Computed values

According to vdW-DF-cx, CdCs2Ge3S8 (space group P212121) has a unit cell dimension a of 7.400 Å, a b of 12.268 Å and a c of 17.079 Å. Measurements on it find a = 7.419, b = 12.51, c = 17.084 Å (293 K, diffraction, on the paper's own axes). According to vdW-DF-cx, BaKB5O9 (space group P21/c) has a unit cell dimension a of 6.697 Å, a b of 14.480 Å, a c of 8.414 Å and a β angle of 104.73 deg. According to r2SCAN meta-GGA, La5Si3 (space group I4/mcm) has a unit cell dimension a of 8.035 Å and a c of 14.037 Å. When it is measured, a = 7.953, c = 14.04 Å (Cr5B3 type). At the SCAN level, PdSe (palladium monoselenide) (space group P42/mbc) shows a unit cell dimension a of 11.634 Å and a c of 7.028 Å. When PdSe (P42/mbc) is measured, a = 11.565, c = 6.998 Å. At the revPBE level, monoclinic thallium gallium selenide (remark: it relaxed far from the starting structure) shows a unit cell dimension a of 11.182 Å, a b of 11.240 Å, a c of 16.742 Å and a β angle of 100.30 deg. In experiments on it, a = 10.772, b = 10.771, c = 15.636 Å (monoclinic layered, literature crystal structure, on the paper's own axes). According to DFT-LDA, chalcopyrite-type zinc silicon diphosphide has a unit cell dimension a of 5.306 Å and a c of 10.379 Å. As measured, ZnSiP2 (I-42d) has a = 5.4, c = 10.44 Å. At the revPBE+D3 level, Hg2Pt (space group P4/mmm) shows a unit cell dimension a of 4.712 Å and a c of 2.961 Å. As measured, it has a = 4.687, c = 2.913 Å (diffraction). According to DFT-LDA, hexagonal praseodymium sesquioxide has a unit cell dimension a of 3.847 Å and a c of 5.941 Å. Measurements on it find a = 3.858, c = 6.012 Å (hexagonal). According to vdW-DF-cx, titanite-type CaSi2O5 (space group C2/c) has a unit cell dimension a of 6.349 Å, a b of 8.419 Å, a c of 6.573 Å and a β angle of 113.16 deg. In experiments on CaSi2O5 (C2/c), a = 6.342 Å (single crystal, single-crystal X-ray diffraction at room pressure, on the paper's own axes). At the rev-vdW-DF2 level, Cs3Sb2I9 (caesium antimony iodide) (space group P-3m1) shows a unit cell dimension a of 8.397 Å and a c of 10.382 Å. Measurements on Cs3Sb2I9 (P-3m1) find a = 8.435, c = 10.39 Å (diffraction). According to vdW-DF-cx, alpha-nickel monosulfide (space group P63/mmc) has a unit cell dimension a of 3.417 Å and a c of 5.123 Å. In experiments on it, a = 3.439, c = 5.348 Å (NiAs type). At the optB88-vdW level, Cr5Ge3 (space group I4/mcm) shows a unit cell dimension a of 9.352 Å and a c of 4.737 Å. As measured, it has a = 9.413, c = 4.78 Å (Cr5Si3 type). At the r2SCAN meta-GGA level, Bi2ZnB2O7 (bismuth zinc oxyborate) (space group Pba2) shows a unit cell dimension a of 10.837 Å, a b of 11.008 Å and a c of 4.905 Å. Experiment gives Bi2ZnB2O7 (Pba2) a = 10.823, b = 11.016, c = 4.884 Å (293 K, diffraction, on the paper's own axes). At the BLYP level, CaC2-type gadolinium dicarbide shows a unit cell dimension a of 3.820 Å and a c of 6.327 Å. Measurements on it find a = 3.718, c = 6.275 Å (α, tetragonal CaC2 type). According to r2SCAN meta-GGA, beta-lithium aluminide has a unit cell dimension a of 6.343 Å. Experiment gives it a = 6.36 Å (B32 (NaTl type)). At the BLYP level, Laves phase Bi2Rb shows a unit cell dimension a of 9.964 Å. As measured, it has a = 9.609 Å (C15). According to r2SCAN meta-GGA, fluorite-type LaH2 (space group Fm-3m) has a unit cell dimension a of 5.666 Å. As measured, it has a = 5.663 Å (fluorite). According to rev-vdW-DF2, spinel LiTi2O4 (space group Fd-3m) has a unit cell dimension a of 8.392 Å. In the lab, LiTi2O4 (Fd-3m) shows a = 8.403 Å (normal spinel, powder x-ray diffraction). At the r²SCAN0 level, tetragonal AuCsI3 perovskite shows a unit cell dimension a of 8.398 Å and a c of 12.274 Å. When AuCsI3 (I4/mmm) is measured, a = 8.284, c = 12.092 Å (tetragonal distorted perovskite, powder X-ray diffraction). According to revPBE, L12 LaPd3 (space group Pm-3m) has a unit cell dimension a of 4.262 Å. Experimentally, LaPd3 (Pm-3m) has a = 4.226 Å (295 K). According to DFT-LDA, orthorhombic Zn2BaAs2 has a unit cell dimension a of 9.759 Å, a b of 4.163 Å and a c of 10.656 Å. In experiments on Zn2BaAs2 (Pnma), a = 10.01, b = 4.246, c = 10.91 Å (diffraction, on the paper's own axes). According to revPBE, double perovskite AgTlCs2Br6 has a unit cell dimension a of 11.545 Å. In experiments on AgTlCs2Br6 (Fm-3m), a = 11.08 Å. According to HSE06 hybrid DFT, Cs2CrO4 (space group Pnma) has a unit cell dimension a of 8.506 Å, a b of 6.358 Å and a c of 11.361 Å. In the lab, it shows a = 8.363, b = 6.226, c = 11.135 Å (diffraction, on the paper's own axes). According to SCAN, AgCs2F4 (space group Cmce) has a unit cell dimension a of 14.245 Å, a b of 6.429 Å and a c of 6.427 Å.